With HISS, we obtain for Mn2PtCu (F222) (remark: not the ground state) a density of states within about 0.4 eV of the Fermi energy of 0.245 states/eV per atom, a spin polarization near EF of -10.16 % and a highest spin magnetic moment among all atomic sites of 4.483 μB.

With BEEF-vdW, we obtain for a V_In^0 center (next to 3 As and 1 Sb) in Al1 As3 In3 Sb1 (Pmm2) (32-atom host supercell) a theoretical energy gap between occupied and unoccupied states of 0.000 eV.

With PBEsol, we obtain for Pt4 Si4 Zr3 (Immm) a density of states within about 0.4 eV of the Fermi energy of 0.342 states/eV per atom, a modulus of rigidity (Hill average) of 97.30 GPa, a Young's modulus E in the Hill approximation of 251.5 GPa, a Poisson's ratio from the Hill-averaged bulk and shear moduli of 0.292, an aggregate compressional wave velocity VP of 5.487 km/s and a transverse acoustic velocity vT in polycrystalline form of 2.973 km/s.

With PBEsol, we obtain for Fe1 Rh1 Ta1 Zn1(1 1 0) (F-43m) (t_film = 10.6 Å) a workfunction of 4.77 eV.

With HSE06, we obtain for Ag2 Cu4 Pt1 (R3m) a density of states within about 0.2 eV of the Fermi energy of 0.254 states/eV per atom.

With HSE06, we obtain for Ca1 Ge6 Mn4(0 0 1) (I-42m) (t_film = 13.1 Å) (remark: doubtful: it includes the strain energy of another functional's geometry) a surface energy of 0.76 J/m2.

With r2SCAN, we obtain for Ag3 Au2 Cu2(1 0 0) (Cmmm) (t_film = 10.2 Å) a theoretical band-gap energy of 0.00 eV.

Calculations on ordered Hg0.25Zn0.75S (P3m1) with r2SCAN yield a V/N of 21.0 Å³/atom.

Calculations on a Fe_Al^0 center in Al1 Co1 Fe4 (P4/mmm) (24-atom host supercell) with r2SCAN yield a mean radial displacement of the defect's first coordination shell (positive outward) of -0.012 Å and a displacement d_max of the most displaced host atom of 0.054 Å.

With r2SCAN+D4, we obtain for Zn substituting for C in CuCNS (P63mc) (1 in 8) a theoretical width of the largest electronic gap close to EF of 1.631 eV and a theoretical energy gap between occupied and unoccupied states of 0.208 eV. When undoped CuCNS (P63mc) is measured, the band gap is 3.6 eV.

Calculations on a V_As^0 center in As1 Ir1 Te1 (Pmn21) (24-atom host supercell) with optB88-vdW yield a theoretical energy gap between occupied and unoccupied states of 0.000 eV.

With r2SCAN, we obtain for Lu2 Te3(0 0 1) (Fddd) (t_film = 18.9 Å) a surface energy of 0.41 J/m2.